compound & space group & measured & method & remark & result \\
\hline
rhombohedral Ag6VF12 & R-3, no. 148 & - & r²SCAN & - & elastic stiffness constant C11 58.4 GPa; elastic stiffness constant C12 49.9 GPa; elastic stiffness constant C13 34.9 GPa; elastic stiffness constant C33 60.2 GPa; elastic stiffness constant C44 4.0 GPa; elastic stiffness constant C14 2.4 GPa \\
trigonal Ca2Au2SbAs & P3m1, no. 156 & - & r²SCAN & - & elastic stiffness constant C11 143 GPa; elastic stiffness constant C12 80.9 GPa; elastic stiffness constant C13 23.2 GPa; elastic stiffness constant C33 61.2 GPa; elastic stiffness constant C44 24.2 GPa; elastic stiffness constant C14 1.5 GPa \\
orthorhombic BaBiO(BO3) & Pnma, no. 62 & - & r²SCAN & - & elastic stiffness constant C44 28.0 GPa; elastic stiffness constant C55 28.2 GPa; elastic stiffness constant C66 24.8 GPa \\
tetragonal ScRhIrSn & I-4m2, no. 119 & - & r²SCAN & - & elastic stiffness constant C11 286 GPa; elastic stiffness constant C12 134 GPa; elastic stiffness constant C13 141 GPa; elastic stiffness constant C33 282 GPa; elastic stiffness constant C44 98.3 GPa; elastic stiffness constant C66 130 GPa \\
hexagonal BaAg5 & P6/mmm, no. 191 & - & r²SCAN & - & elastic stiffness constant C11 74.6 GPa; elastic stiffness constant C12 47.6 GPa; elastic stiffness constant C13 55.1 GPa; elastic stiffness constant C33 103 GPa; elastic stiffness constant C44 18.2 GPa \\
orthorhombic Y3Mg2RhIr2Sn & Amm2, no. 38 & - & r²SCAN & - & elastic stiffness constant C44 36.4 GPa; elastic stiffness constant C55 45.7 GPa; elastic stiffness constant C66 49.6 GPa \\
orthorhombic FeNi4Pt & Cmmm, no. 65 & - & r²SCAN & - & elastic stiffness constant C44 136 GPa; elastic stiffness constant C55 136 GPa; elastic stiffness constant C66 135 GPa \\
hexagonal CaGa2As2 & P6_3/mmc, no. 194 & - & r²SCAN & - & elastic stiffness constant C11 128 GPa; elastic stiffness constant C12 32.7 GPa; elastic stiffness constant C13 30.5 GPa; elastic stiffness constant C33 117 GPa; elastic stiffness constant C44 43.3 GPa \\
monoclinic Sr3Al2Sn4 & C2/m, no. 12 & - & r²SCAN & - & elastic stiffness constant C44 22.3 GPa; elastic stiffness constant C55 24.8 GPa; elastic stiffness constant C66 33.6 GPa; elastic stiffness constant C15 3.4 GPa; elastic stiffness constant C25 -5.4 GPa; elastic stiffness constant C35 -4.7 GPa \\
SrAg2GeSe2S2 & C2 & - & r²SCAN & - & elastic stiffness constant C11 75.0 GPa; elastic stiffness constant C12 35.9 GPa; elastic stiffness constant C13 37.6 GPa; elastic stiffness constant C22 48.8 GPa; elastic stiffness constant C23 35.6 GPa; elastic stiffness constant C33 73.8 GPa \\
monoclinic Cd2AsCl2 & P2_1/c, no. 14 & - & r²SCAN+rVV10 & - & elastic stiffness constant C46 1.5 GPa \\
monoclinic PdSe2O5 & C2/c, no. 15 & - & r²SCAN+rVV10 & - & elastic stiffness constant C44 23.6 GPa; elastic stiffness constant C55 15.3 GPa; elastic stiffness constant C66 22.5 GPa; elastic stiffness constant C15 5.5 GPa; elastic stiffness constant C25 -12.9 GPa; elastic stiffness constant C35 -2.4 GPa \\
hexagonal Pd6Sn2Sb & P-62m, no. 189 & - & r²SCAN & - & elastic stiffness constant C11 212 GPa; elastic stiffness constant C12 139 GPa; elastic stiffness constant C13 125 GPa; elastic stiffness constant C33 130 GPa; elastic stiffness constant C44 52.6 GPa \\
orthorhombic Ru2Ge & Pnma, no. 62 & - & r²SCAN & - & elastic stiffness constant C11 341 GPa; elastic stiffness constant C12 184 GPa; elastic stiffness constant C13 177 GPa; elastic stiffness constant C22 401 GPa; elastic stiffness constant C23 211 GPa; elastic stiffness constant C33 425 GPa \\
monoclinic Zr4FeCoP2 & Pm, no. 6 & - & r²SCAN & - & elastic stiffness constant C44 104 GPa; elastic stiffness constant C55 82.1 GPa; elastic stiffness constant C66 98.7 GPa; elastic stiffness constant C15 -4.9 GPa; elastic stiffness constant C25 6.8 GPa; elastic stiffness constant C35 -9.1 GPa \\
monoclinic Cd2P3I & C2/c, no. 15 & - & r²SCAN & - & elastic stiffness constant C44 28.5 GPa; elastic stiffness constant C55 23.7 GPa; elastic stiffness constant C66 34.7 GPa; elastic stiffness constant C15 -2.6 GPa; elastic stiffness constant C25 -2.7 GPa; elastic stiffness constant C35 -3.2 GPa \\
monoclinic Mn2Ge2O7 & C2/m, no. 12 & - & r²SCAN+U & elastically unstable & elastic stiffness constant C44 12.8 GPa; elastic stiffness constant C55 79.4 GPa; elastic stiffness constant C66 -6.6 GPa; elastic stiffness constant C15 -7.7 GPa; elastic stiffness constant C25 29.2 GPa; elastic stiffness constant C35 -8.8 GPa \\
tetragonal Zr2TiInC & P4/mmm, no. 123 & - & r²SCAN & - & elastic stiffness constant C11 268 GPa; elastic stiffness constant C12 69.1 GPa; elastic stiffness constant C13 74.6 GPa; elastic stiffness constant C33 288 GPa; elastic stiffness constant C44 80.2 GPa; elastic stiffness constant C66 53.6 GPa \\
B2 TiCo & - & C11 203 GPa (rectangular parallelepiped resonance), C12 129 GPa (rectangular parallelepiped resonance), C44 68 GPa (rectangular parallelepiped resonance) & r²SCAN & - & elastic stiffness constant C11 277 GPa; elastic stiffness constant C12 102 GPa; elastic stiffness constant C44 91.5 GPa \\
monoclinic Ba4Fe3Se10 & P2_1/c, no. 14 & - & r²SCAN+rVV10 & - & elastic stiffness constant C11 58.4 GPa; elastic stiffness constant C12 36.0 GPa; elastic stiffness constant C13 25.7 GPa; elastic stiffness constant C22 58.8 GPa; elastic stiffness constant C23 25.3 GPa; elastic stiffness constant C33 76.8 GPa \\
NaTiP2O7 & P21/c & - & r²SCAN+U & - & elastic stiffness constant C44 46.4 GPa; elastic stiffness constant C55 24.5 GPa; elastic stiffness constant C66 45.7 GPa; elastic stiffness constant C15 -0.1 GPa; elastic stiffness constant C25 -2.2 GPa; elastic stiffness constant C35 5.4 GPa \\
monoclinic Bi3Sb2Te2 & C2/m, no. 12 & - & r²SCAN+rVV10 & - & elastic stiffness constant C44 8.6 GPa; elastic stiffness constant C55 9.3 GPa; elastic stiffness constant C66 26.4 GPa; elastic stiffness constant C15 -1.6 GPa; elastic stiffness constant C25 1.2 GPa; elastic stiffness constant C35 0.7 GPa \\
triclinic AsP2O7 & P1, no. 1 & - & r²SCAN & - & elastic stiffness constant C45 10.2 GPa; elastic stiffness constant C46 4.8 GPa; elastic stiffness constant C56 -8.4 GPa \\
C12H16NiO2S8 & P-1 & - & r²SCAN+rVV10 & - & elastic stiffness constant C11 21.9 GPa; elastic stiffness constant C12 5.2 GPa; elastic stiffness constant C13 9.9 GPa; elastic stiffness constant C22 21.8 GPa; elastic stiffness constant C23 11.2 GPa; elastic stiffness constant C33 20.1 GPa \\